We ran PET-OMat-S (machine-learned potential) on Ti at the Ta position (12-fold site) in B₄Ta₃ (Immm) (site fraction 1/15) and found that its substitution energy is -1.04 eV.

We ran PET-OMat-S (machine-learned potential) on GeSi₅ (C2/m) and found that its volume is 20.9 Å³/atom.

When a (111) slab of C (Fd-3m) (H-terminated 16.5 Å slab) is calculated with r²SCAN, the surface energy relative to the bulk and H2 molecules is -0.953 J/m².

We ran LDA on Sb at the Te position (site 2 of 2) in SSeSn₂Te₂ (P3m1) (site fraction 1/8) (remark: doubtful: it includes the strain energy of another functional's geometry) and found that its substitution energy is 0.36 eV.

Experiment gives O2Zr (P42/nmc) a volume of 11.13 Å³/atom (diffraction). We ran r²SCAN on O₂Zr (P4₂/nmc) and found that its volume is 11.3 Å³/atom.

When the (001) surface of Co (Fm-3m) (3.5 Å film) is calculated with LDA, the net moment is 1.75 μB/atom.

When As at the S position (site 4 of 6) in MoPdS₆Ti (Cm) (site fraction 1/18) is calculated with PBE+D3(BJ), the substitution energy is 1.14 eV.

We ran GGA-PBE on a neutral native Pb interstitial in BaPbSSe (R3m) (28-atom supercell, referenced to the pure elements) and found that its defect formation energy is 2.28 eV.

We ran GGA-PBEsol on a (11-20) slab of CHfW (P3m1) (film thickness 6.2 Å) and found that its work function is 3.50 eV.

We ran GGA-PBEsol on GaIn₃Te₄ (I422) and found that its volume is 29.4 Å³/atom.

We ran PBE0@PBE on AlGaN₂ (P-4m2) and found that its calculated smallest direct gap is 4.741 eV.

We ran PET-OMat-S (machine-learned potential) on GaN₈ScY₆ (C2/m) and found that its energy of formation is -1.53 eV/atom.

When La₃O₆Y (R-3) is calculated with revPBE, the calculated band gap is 4.03 eV.

When a (111) slab of vacancy-ordered double perovskite Cl₆Cs₂Te (film thickness 18.7 Å) is calculated with GGA-PBEsol (remark: doubtful: it includes the strain energy of another functional's geometry), the surface energy is 0.07 J/m2.

We ran SevenNet-0 (machine-learned potential) on Te at the Br position (site 3 of 3) in Br₄Cs₂Zn (Pnma) (site fraction 1/16) and found that its substitution energy is 2.32 eV.

We ran AM05 on beta-P₂W and found that its density of states within about 0.2 eV of the Fermi level is 0.181 states/eV per atom.

We ran GGA-PBEsol on B2 CoFe (Pm-3m) and found that its energy of formation is -0.03 eV/atom.

We ran GGA-PBEsol on AlGa₃H₁₆K₂Rb₂ (Fmmm) and found that its energy of formation is -0.06 eV/atom.

When SeTe₇W₄ (P3m1) is calculated with r²SCAN, the calculated widest gap near the Fermi level is 0.696 eV and the calculated gap between filled and empty levels is 0.696 eV.

We ran PBE+D3 on a two-dimensional (2D) nanosheet of S₃Se₅Sn₄ (Cm) (2-layer slab) and found that its calculated band gap is 0.72 eV.

When a two-dimensional (2D) nanosheet of PdPtS₄ (P2/m) (1L) is calculated with PET-MAD-S 1.6 (machine-learned potential) (remark: doubtful: it includes the strain energy of another functional's geometry), the energy of formation is -0.35 eV/atom.

We ran rev-vdW-DF2 on 2H-MoTe₂ and found that its hole mass (harmonic mean over directions) is 1.501 m_e.

We ran GGA-PBE on a (11-20)-oriented film of AlBN₂ (approximately 9 Å thick, {110} in cubic notation) and found that its calculated smallest direct gap is 2.549 eV.

When a (001) slab of rocksalt BaO (Fm-3m) (film thickness 14.0 Å) is calculated with LDA (remark: doubtful: it includes the strain energy of another functional's geometry), the surface energy is 0.48 J/m2.

In the lab, Ge2Mo (Pnma) shows a = 6.343, b = 3.451, c = 8.582 Å (diffraction, on the paper's own axes). In the lab, Ge2Mo (β, MoSi2 type, I4/mmm) shows a density of 8.91 g/cm³ (X-ray). We ran GGA-PBEsol on Ge₂Mo (Pnma) and found that its lattice constant a is 6.323 Å, its lattice constant b is 3.435 Å, its lattice constant c is 8.550 Å, its density is 8.630 g/cm³, its mean distance to the nearest neighbour is 2.577 Å and its shortest distance between two atoms is 2.533 Å.

In experiments on La2O3 (P-3m1), the electron affinity is 1.9 eV. We ran vdW-DF2 on a (11-20) slab of hexagonal La₂O₃ (film thickness 7.8 Å) and found that its electron affinity is 1.24 eV.

We ran r2SCAN+rVV10 on the (11-20) surface of MgZnO2 (P3m1) (6.6 Å film) and found that its ionization energy is 6.04 eV.

When a (110) slab of InN₂Sc (P4/mmm) (film thickness 4.6 Å) is calculated with r2SCAN+D3(BJ)-ATM, the calculated band gap is 0.28 eV.

When a (11-20) slab of Hg₂SSe (P3m1) (film thickness 6.4 Å) is calculated with GGA-PBE, the electron affinity is 4.35 eV.

When a neutral missing O atom (next to 1 O, 1 Pb and 2 Ti) in O₈PbTi₃ (Cmmm) (24 atoms per supercell) is calculated with HSE, the calculated widest gap near the Fermi level is 2.878 eV and the calculated gap between filled and empty levels is 2.878 eV.

When O₁₂Se₄SnTi (P-1) is calculated with SevenNet-0 (machine-learned potential), the volume is 15.6 Å³/atom.

When a (100) slab of NbO₄Ti (I-4m2) (film thickness 5.9 Å) is calculated with GGA-PBE, the mean distance to the nearest neighbour is 1.908 Å, the distance between the film's outermost nuclei is 4.798 Å and the shortest distance between two atoms is 1.810 Å.